First-principles data

In experiments on HfN (Fm-3m), the volume is 11.53 Å³/atom (diffraction). When δ-hafnium mononitride is calculated with RPBE, the atomic volume is 11.9 Å3/atom.
Experiment gives unstrained IrGe (Pnma) a volume of 15.37 Å³/atom (diffraction). When IrGe (space group Pnma) (-0.5% biaxial strain in the (001) plane) is calculated with TPSS, the atomic volume is 15.6 Å3/atom.
We ran GGA-PBEsol on AlIn<sub>6</sub>As<sub>7</sub> (space group Cm) (-0.8% uniaxial strain along [100]) and found that its atomic volume is 27.3 Å3/atom.
We ran PET-OMat-S (machine-learned potential) on ZrSiC2 (space group P3m1) and found that its atomic volume is 13.5 Å3/atom.
In the lab, unstrained HfMn2 (P63/mmc) shows a volume of 14.79 Å³/atom (diffraction). We ran LDA on HfMn2 (space group P63/mmc) (-2% biaxial strain in the (11-20) plane) and found that its atomic volume is 12.9 Å3/atom.
We ran r2SCAN+rVV10 on MgZnNBr (space group R3m) and found that its atomic volume is 14.9 Å3/atom.
When Ta<sub>10</sub>Ge<sub>3</sub>Si<sub>3</sub> (space group Fmm2) (+2% uniaxial strain along [100]) is calculated with PET-OMat-S (machine-learned potential), the atomic volume is 16.6 Å3/atom.
When Cd2ZnTe3 (space group Cmc21) (+2% biaxial strain in the (010) plane) is calculated with GGA-PBEsol, the atomic volume is 32.7 Å3/atom.
When Cu<sub>2</sub>RhTa (space group P4/mmm) is calculated with SevenNet-0 (machine-learned potential), the atomic volume is 14.0 Å3/atom.
We ran LDA on NbRuBa<sub>2</sub>O<sub>6</sub> (space group P4/mmm) (-1.5% biaxial strain in the (110) plane) (remark: doubtful) and found that its atomic volume is 12.5 Å3/atom.
When BiGa<sub>2</sub>Br (space group P-6m2) is calculated with rev-vdW-DF2, the atomic volume is 31.2 Å3/atom.
When PtMg<sub>2</sub>Li (space group Fm-3m) is calculated with PET-OMAD-S (machine-learned potential), the atomic volume is 16.1 Å3/atom.
We ran CHGNet 0.3.0 (machine-learned potential) on CdPbS<sub>2</sub> (space group P4/mmm) (at 3 GPa) and found that its atomic volume is 23.1 Å3/atom.
When InAlN<sub>2</sub> (space group P-6m2) is calculated with PBE+D3(BJ), the atomic volume is 17.4 Å3/atom.
When Fe<sub>3</sub>SnGe<sub>2</sub> (space group P-6m2) (no spin) is calculated with GGA-PBEsol, the atomic volume is 14.8 Å3/atom.
When SnCaF<sub>4</sub> (space group R-3m) is calculated with SevenNet-l3i5 (machine-learned potential), the atomic volume is 15.5 Å3/atom.
In the lab, unstrained ZnGeN2 (Pna21) shows a volume of 11.40 Å³/atom (diffraction). When zinc germanium nitride (space group P2<sub>1</sub>/c) (+1.5% biaxial strain in the (001) plane) is calculated with MACE-MPA-0 (machine-learned potential), the atomic volume is 12.7 Å3/atom.
Experimentally, MnPdSb (F-43m) has a volume of 20.16 Å³/atom (diffraction). When MnPdSb (space group I-4m2) is calculated with LAK (remark: not the ground state), the atomic volume is 21.3 Å3/atom.
When VRuO<sub>4</sub> (space group Cmmm) is calculated with LDA, the atomic volume is 9.7 Å3/atom.
Experimentally, W (Im-3m) has a volume of 15.85 Å³/atom (298 K, diffraction). We ran PBE+SOC on W (space group Im-3m) and found that its atomic volume is 16.2 Å3/atom.
As measured, La2CuO4 (Cmce) has a volume of 13.58 Å³/atom (diffraction). We ran SevenNet-l3i5 (machine-learned potential) on T′-La2CuO4 (space group I4/mmm) and found that its atomic volume is 14.6 Å3/atom.
When Cu<sub>3</sub>Co (space group Cmmm) is calculated with MEAM (force field), the atomic volume is 11.8 Å3/atom.
We ran LDA on NiPd<sub>3</sub>Si<sub>8</sub> (space group Cmmm) and found that its atomic volume is 15.0 Å3/atom.
We ran LAK on InGa4Sb5 (space group I-4m2) and found that its atomic volume is 32.1 Å3/atom.
When In<sub>3</sub>AgAu (space group C2) is calculated with GGA-PBEsol, the atomic volume is 22.1 Å3/atom.
Experimentally, unstrained PtS2 (P-3m1) has a volume of 18.26 Å³/atom (diffraction). We ran LDA on platinum(IV) sulfide (space group P-3m1) (+1% biaxial strain in the (0001) plane) and found that its atomic volume is 16.4 Å3/atom.
We ran MACE-MPA-0 (machine-learned potential) on GaFe<sub>2</sub>O<sub>4</sub> (space group Imma) (-1% biaxial strain in the (100) plane) and found that its atomic volume is 11.2 Å3/atom.
We ran MACE-MPA-0 (machine-learned potential) on gamma-titanium aluminide (space group P4/mmm) (-2.4% biaxial strain in the (100) plane) and found that its atomic volume is 15.7 Å3/atom.
We ran CHGNet 0.3.0 (machine-learned potential) on Zr<sub>2</sub>LaNaO<sub>6</sub> (space group Pmma) (+1.2% biaxial strain in the (010) plane) and found that its atomic volume is 14.1 Å3/atom.
When MgGaAlO<sub>4</sub> (space group R3m) (at 6 GPa) is calculated with PET-OMat-S (machine-learned potential), the atomic volume is 10.3 Å3/atom.
When GdInN2 (space group R-3m) (+3% biaxial strain in the (0001) plane) is calculated with PET-OMat-S (machine-learned potential), the atomic volume is 14.9 Å3/atom.
When In<sub>4</sub>Cu<sub>3</sub>Au (space group P2/m) is calculated with PW91, the atomic volume is 20.5 Å3/atom.